According to r²SCAN, FeCo6 in No. 148 has an atomic volume of 11.1 Å³/atom.

At the r2SCAN+rVV10 level, TlCdSnCl5 in C2/c shows an atomic volume of 30.8 Å³/atom.

At the r²SCAN level, monoclinic praseodymium aluminum borate shows an atomic volume of 9.3 Å³/atom.

At the r²SCAN level, NiPd5Au4 in No. 123 shows an atomic volume of 15.5 Å³/atom.

According to r²SCAN, Sc4Al3Sn in Pmm2 has an atomic volume of 21.9 Å³/atom.

At the r2SCAN+U level, SrCeI4 in C2/c shows an atomic volume of 40.1 Å³/atom. Measurements on SrCeI4 (C2/c) find a volume of 38.24 Å³/atom (diffraction).

At the r²SCAN level, La3CoAg in No. 12 shows an atomic volume of 28.1 Å³/atom.

According to r²SCAN, Ca3Al2N4 in No. 12 has an atomic volume of 14.0 Å³/atom. In experiments on Ca3Al2N4 (C2/c), the volume is 13.42 Å³/atom (293 K, diffraction).

At the r²SCAN level, Sr3Cu2In3 in C2/m shows an atomic volume of 28.1 Å³/atom.

According to r2SCAN+rVV10, NaAgHg2Cl6 in No. 15 has an atomic volume of 25.9 Å³/atom.

At the r²SCAN level, LiGa(SeO4)2 in No. 12 shows an atomic volume of 11.8 Å³/atom.

According to r2SCAN+rVV10, CsRbGeOS2 in No. 12 has an atomic volume of 29.2 Å³/atom.

According to r2SCAN+U, Li4HfVO6 in No. 5 has an atomic volume of 9.3 Å³/atom.

According to r²SCAN, ZrTi2InB in No. 123 has an atomic volume of 17.6 Å³/atom.

According to r²SCAN, Sr4Au3Zn in No. 25 has an atomic volume of 29.9 Å³/atom.

At the r²SCAN level, Sr2RuNbO6 in No. 123 shows an atomic volume of 12.7 Å³/atom.

According to r²SCAN, Hf2Ni9Sn in P4/mmm has an atomic volume of 12.6 Å³/atom.

According to r²SCAN, MgCu2Zn3 in No. 194 has an atomic volume of 14.0 Å³/atom.

According to r²SCAN, YbBe2AsP in No. 156 has an atomic volume of 16.3 Å³/atom.

According to r²SCAN, SrInGe in No. 62 has an atomic volume of 27.2 Å³/atom.

At the r2SCAN+rVV10 level, In2TaF8 in P-1 shows an atomic volume of 15.7 Å³/atom.

At the r2SCAN+rVV10 level, Y8Ge3AsTe4 in No. 166 shows an atomic volume of 27.2 Å³/atom.

At the r²SCAN level, Sr2MgPd3Zn4 in No. 115 shows an atomic volume of 20.4 Å³/atom.

According to r2SCAN+rVV10, CuPSe3 in No. 12 has an atomic volume of 22.4 Å³/atom.